| compound | space group | case | method | remark | result | lab value |
|---|---|---|---|---|---|---|
| BaPt2Zn2 | I4/mmm | at p = 3 GPa | DFT-PBEsol | - | D(E) averaged from about 0.2 eV below to about 0.2 eV above E_F 0.379 states/eV per atom | - |
| ZrMoRu | I4mm | with the lattice vectors of ZrTaRu | DFT (LDA) | - | D(E) averaged from about 0.2 eV below to about 0.2 eV above E_F 1.459 states/eV per atom; mean Fermi velocity ⟨v_F⟩ 2.539 10⁵ m/s | - |
| Ti3PtZn2 | P-3m1 | - | optB86b-vdW | - | D(E) averaged from about 0.2 eV below to about 0.2 eV above E_F 1.150 states/eV per atom | - |
| CaCd5 | P6/mmm | with the lattice vectors of CaAu5 | WC | - | D(E) averaged from about 0.2 eV below to about 0.2 eV above E_F 0.346 states/eV per atom | - |
| CoBiS | Pmn21 | - | WC | - | D(E) averaged from about 0.2 eV below to about 0.2 eV above E_F 0.384 states/eV per atom | - |
| ErPdSn | P-62m | - | DFT-HSE06 | - | D(E) averaged from about 0.2 eV below to about 0.2 eV above E_F 0.290 states/eV per atom; spin polarisation in the vicinity of the Fermi level -5.15 %; largest single-site spin moment (m_max) 3.035 Bohr magnetons | ErPdSn (Pnma): ordered moment = 9 μB (for Er, at 1.5 K) |
| α-Ti | P63/mmc | +1.5% biaxial strain in the (10-10) plane | HSE03 | - | D(E) averaged from about 0.2 eV below to about 0.2 eV above E_F 0.677 states/eV per atom; mean Fermi velocity ⟨v_F⟩ 3.659 10⁵ m/s | - |
| YScAu2Ge2 | P3m1 | +1.6% biaxial strain in the (0001) plane | rev-vdW-DF2 | doubtful: the average over energy may be far from the value at the Fermi level itself, and can even change the other way | D(E) averaged from about 0.2 eV below to about 0.2 eV above E_F 0.248 states/eV per atom | - |
| AuPd2In3 | P4/mmm | - | HSEsol+SOC | - | D(E) averaged from about 0.2 eV below to about 0.2 eV above E_F 0.220 states/eV per atom | - |
| NbCu2 | I4/mmm | with the lattice vectors of NbPt2 | DFT-r2SCAN | - | D(E) averaged from about 0.2 eV below to about 0.2 eV above E_F 0.994 states/eV per atom; mean Fermi velocity ⟨v_F⟩ 2.896 10⁵ m/s | - |
| RhMn | R-3m | - | DFT-r2SCAN | not the ground state; doubtful | D(E) averaged from about 0.2 eV below to about 0.2 eV above E_F 1.171 states/eV per atom; mean Fermi velocity ⟨v_F⟩ 3.657 10⁵ m/s | - |
| RuMo3CN | Imm2 | - | SCAN | - | D(E) averaged from about 0.2 eV below to about 0.2 eV above E_F 0.472 states/eV per atom | - |
| Ti2ZnPb | P4/mmm | - | DFT-PBEsol | - | D(E) averaged from about 0.2 eV below to about 0.2 eV above E_F 0.789 states/eV per atom; mean Fermi velocity ⟨v_F⟩ 3.577 10⁵ m/s; shear modulus (VRH average) 60.71 GPa; VRH Young's modulus 154.0 GPa; single-crystal elastic constant C11 159.3 GPa; single-crystal elastic constant C12 79.87 GPa | - |
| Sn4S5 | I4/m | - | vdW-DF3-opt2 | - | D(E) averaged from about 0.2 eV below to about 0.2 eV above E_F 0.445 states/eV per atom | - |
| Na2MoBr6 | R-3 | -4.5% uniaxial strain along [11-20] | DFT-r2SCAN | - | D(E) averaged from about 0.2 eV below to about 0.2 eV above E_F 0.394 states/eV per atom; spin polarisation in the vicinity of the Fermi level 100 %; largest single-site spin moment (m_max) 1.684 Bohr magnetons | - |
| Mo5Nb3 | P4/mmm | - | DFT-r2SCAN | - | D(E) averaged from about 0.2 eV below to about 0.2 eV above E_F 0.471 states/eV per atom | - |
| hafnium ditelluride | P6_3mc | at p = 1.5 GPa | DFT-r2SCAN | - | D(E) averaged from about 0.2 eV below to about 0.2 eV above E_F 0.220 states/eV per atom | - |
| IrNiSn4 | R-3m | - | DFT-HSE06 | - | D(E) averaged from about 0.2 eV below to about 0.2 eV above E_F 0.297 states/eV per atom | - |
| scandium monosulfide | P6_3/mmc | - | optB88-vdW | - | D(E) averaged from about 0.2 eV below to about 0.2 eV above E_F 0.603 states/eV per atom; mean Fermi velocity ⟨v_F⟩ 3.923 10⁵ m/s | - |
| Pd2Cu3In | P-62m | - | DFT-PBEsol | - | D(E) averaged from about 0.2 eV below to about 0.2 eV above E_F 0.373 states/eV per atom; shear modulus (VRH average) 46.07 GPa; VRH Young's modulus 124.3 GPa; single-crystal elastic constant C11 190.8 GPa; single-crystal elastic constant C12 116.4 GPa; single-crystal elastic constant C13 91.24 GPa | - |
| MgSc2Hf | P4/mmm | - | DFT (LDA) | - | D(E) averaged from about 0.2 eV below to about 0.2 eV above E_F 1.149 states/eV per atom; mean Fermi velocity ⟨v_F⟩ 2.002 10⁵ m/s | - |
| beta-molybdenum monoboride | Cmcm | +0.8% (001) biaxial strain | DFT-r2SCAN | - | D(E) averaged from about 0.2 eV below to about 0.2 eV above E_F 0.444 states/eV per atom; mean Fermi velocity ⟨v_F⟩ 5.942 10⁵ m/s; E_strain 2.473 meV atom⁻¹; avg. in-plane stress (+ = tension) 4.784 GPa | - |
| Cs2AuCdI | P4/nmm | - | WC | - | D(E) averaged from about 0.2 eV below to about 0.2 eV above E_F 0.283 states/eV per atom | - |
| Ge4PbC3 | P3m1 | - | DFT-HSE06 | - | D(E) averaged from about 0.2 eV below to about 0.2 eV above E_F 0.093 states/eV per atom | - |